NiTa₂O₆ (#12) / TASK / highest spin moment of any atom 1.761 Bohr magnetons; vs lab value: NiTa2O6 (P42/mnm): ordered moment 1.93 μB (for Ni, at 2 K, by neutron diffraction, on a powder)
chalcopyrite AgFeSe₂ (#122) / PBEsol+SOC / highest spin moment of any atom 3.124 Bohr magnetons / magnitude of the largest atomic orbital magnetic moment 0.082 Bohr magnetons
NaLaVO4 (P4/nmm), -1.5% uniaxial strain along [001] / TM (remark: not the ground state) / highest spin moment of any atom 0.924 Bohr magnetons
CrBiO₄ (#15) / DFT-HSE06 (remark: doubtful: it relaxed to a cell whose proportions differ from the given one's by over 8%) / highest spin moment of any atom 0.841 Bohr magnetons
KOsF6 (R-3) / r²SCANh / highest spin moment of any atom 1.707 Bohr magnetons
La₂FeZnO₆ (#148) / DFT-HSE06 / highest spin moment of any atom 1.903 Bohr magnetons
NaRuF6 (R-3), +0.5% biaxial strain in the (0001) plane / r²SCAN+rVV10 / highest spin moment of any atom 2.188 Bohr magnetons
TiCoS₂ (#162) / DFT-HSE06 / highest spin moment of any atom 1.934 Bohr magnetons
GeCrTe3 (R-3) / DFT-r2SCAN / highest spin moment of any atom 3.318 Bohr magnetons; vs lab value: ordered moment 3 μB (layered van der Waals crystal, ferromagnetic, single crystal, for Cr, 10 K, magnetization)
alpha-AuO₂F₆, at a pressure of 2 GPa / r²SCAN+D3(BJ) / highest spin moment of any atom 0.336 Bohr magnetons
double perovskite Sr₂CrSbO₆ (#12) / optPBE-vdW / highest spin moment of any atom 2.733 Bohr magnetons; vs lab value: Sr2CrSbO6 (P-1): ordered moment 2.368 μB (for Cr, 2 K, neutron powder diffraction)
ZrVI₆ (#162), at a pressure of 4 GPa / PBEsol0 (remark: not the ground state) / highest spin moment of any atom 2.657 Bohr magnetons
CdI2-type VI₂, ε_[1-100] = +3%, uniaxial / GAM / highest spin moment of any atom 2.808 Bohr magnetons
CsCuAlF₆ (#5) / r²SCAN+rVV10 / highest spin moment of any atom 0.795 Bohr magnetons
CsErS₂ (#166), (0001) plane strained biaxially by -1.2% / PBEsol+SOC / highest spin moment of any atom 2.614 Bohr magnetons / magnitude of the largest atomic orbital magnetic moment 4.045 Bohr magnetons
LiRuF₆ (#149), (0001) plane strained biaxially by -1.2% / DFT-PBEsol / highest spin moment of any atom 1.715 Bohr magnetons / E(ε) − E(0) 0.626 meV/atom / average in-plane stress (tensile positive) -0.708 GPa